Simulation summary

compound & symmetry & system & theory & remark & result & expt. \\
\hline
trigonal Si4BiAs3 & P-3m1, no. 164 & - & HSE06 & - & computed band gap 0.7 eV & - \\
FeWO4Cl & P4/nmm & - & r2SCAN+rVV10 & - & energy of formation -1.9 eV per atom & - \\
orthorhombic MgMn2Cl6 & Pnnm, no. 58 & - & r2SCAN+U & - & volume 22 Å³ per atom & - \\
tetragonal KSiB5 & P4mm, no. 99 & - & r2SCAN+rVV10 & - & energy of formation -0.1 eV per atom & - \\
rhombohedral trisodium trithioarsenite & R3c, no. 161 & - & PBE & - & density 2.39 g/cm³; energy above competing phases 15 meV/atom; cohesive energy 3.05 eV/atom & Na3AsS3 (P213): density 2.47 g/cm³ \\
orthorhombic TaW2B3 & Cmcm, no. 63 & no spin & PBE & - & density 14.96 g/cm³; cohesive energy 7.80 eV/atom; states at Fermi level 0.35 per eV per atom & - \\
monoclinic Sm4N2S3 & C2/m, no. 12 & - & PBE & 4f levels left out & computed least direct gap 1.33 eV & - \\
tetragonal K2CuAuBr6 & I4/m, no. 87 & no spin & r2SCAN+rVV10 & - & energy of formation -1.0 eV per atom & - \\
Pb2TeSe & Pm & - & r2SCAN+rVV10 & - & computed band gap 0.6 eV & PbSe0.5Te0.5 (alloy, Fm-3m): band gap 0.3 eV (300 K, optical gap) \\
KMgP & P4/nmm & - & LAK & - & density 2.13 g/cm³; energy above competing phases -161 meV/atom & - \\
rhombohedral TlVF6 & R-3, no. 148 & - & r2SCAN & - & density 4.83 g/cm³; energy above competing phases 19 meV/atom; cohesive energy 4.27 eV/atom & - \\
orthorhombic Cs5Fe4S9 & Immm, no. 71 & - & r2SCAN & - & volume 31 Å³ per atom & - \\
orthorhombic CrOsO4 & P2_12_12, no. 18 & - & r2SCAN+U & - & density 8.28 g/cm³; energy above competing phases 10 meV/atom & - \\
tetragonal TlAlS2 & I4/mcm, no. 140 & - & r2SCAN+rVV10 & - & energy of formation -1.0 eV per atom & - \\
trigonal Li3BiO3 & P-3, no. 147 & - & HSE06 & - & computed band gap 4.2 eV & - \\
tetragonal NiThS & P4/nmm, no. 129 & - & r2SCAN & - & volume 20 Å³ per atom & - \\
triclinic Cu2ZnB2S5 & P1, no. 1 & - & r2SCAN & - & volume 15 Å³ per atom & - \\
cubic Cs2KFeF6 & Fm-3m, no. 225 & - & r2SCAN & - & energy of formation -3.0 eV per atom & - \\
monoclinic LiMo3AsS5 & Cm, no. 8 & neutral Li-site vacancy & r2SCAN & - & energy of a vacancy of the least electronegative element 2.45 eV; change of the net moment by a vacancy 0.00 μB & - \\
PtCu2Te & F-43m & no spin & r2SCAN & - & density 11.68 g/cm³; cohesive energy 3.74 eV/atom; states at Fermi level 0.381 per eV per atom & - \\
trigonal MgPtTe2Br2 & P3m1, no. 156 & - & r2SCAN+rVV10 & - & volume 28 Å³ per atom & - \\
D019 yttrium trialuminide & - & - & r2SCAN & - & net moment 0.0 μB per atom & - \\
K2CuAuCl6 & P-1 & - & HSEsol & - & computed least direct gap 1.42 eV; computed band gap with spin-orbit coupling 1.43 eV; density 3.46 g/cm³; energy above competing phases 31 meV/atom & - \\
tetragonal MnFeGe & P4/nmm, no. 129 & - & r2SCAN & - & density 7.49 g/cm³; energy above competing phases 25 meV/atom; cohesive energy 4.06 eV/atom; states at Fermi level 0.53 per eV per atom & - \\